Compound, Symmetry, System, Functional, Result, lab value
Al2(TeO3)3, No. 176, -, r2SCAN, bulk modulus 50 GPa, -
K4BaCu6O12, No. 65, -, r²SCAN+U, volume 16.6 Å³/atom, -
Cu4AgAu3, No. 139, -, r2SCAN, shear modulus 34 GPa; Young's modulus 96 GPa, -
HfMo7N12, No. 8, (011) surface, r2SCAN, surface energy 1.79 J/m2, -
tetrapalladium sulfide (Pd4S), No. 114, neutral V_S center, r2SCAN, change of the net moment by a vacancy 0.00 μB, -
Zr2Ti2WC5, C2/m, -, r2SCAN, formation energy -0.76 eV/atom, -
Ca4Bi2O, No. 122, -, r2SCAN, bulk modulus 30 GPa, -
LiMo10N12, No. 162, -, r2SCAN, magnetic moment 0.00 μB/atom, -
AlTi4N3, P63/mmc, -, r2SCAN, volume 11.2 Å³/atom, volume = 11.33 Å³/atom (diffraction)
K2LiMgMnO4, No. 70, -, r²SCAN+U, density 2.74 g/cm³; energy above competing phases 147 meV/atom, -
ordered Mg0.25Zn2.75Pt, No. 123, -, r2SCAN, shear modulus 56 GPa; Young's modulus 148 GPa, -
CsRbNi12In14, No. 10, -, r²SCAN+rVV10, density 7.49 g/cm³; energy above competing phases 12 meV/atom; cohesive energy 3.70 eV/atom; states at Fermi level 0.42 per eV per atom, -
Cs2KYH6, No. 225, -, PBE0, calculated band gap 4.63 eV, -
CaAcAlHfO6, No. 7, -, HSE06, calculated band gap 6.55 eV, -
KIr2PtGa4, No. 123, -, r2SCAN, bulk modulus 120 GPa, -
barium diselenide (BaSe2), No. 194, -, HSE06+D3, calculated least direct gap 2.55 eV; calculated band gap with spin-orbit coupling 2.31 eV; density 4.34 g/cm³; energy above competing phases 246 meV/atom, "BaSe2 (ThC2 type, C2/c): density = 4.94 g/cm³ (X-ray diffraction)"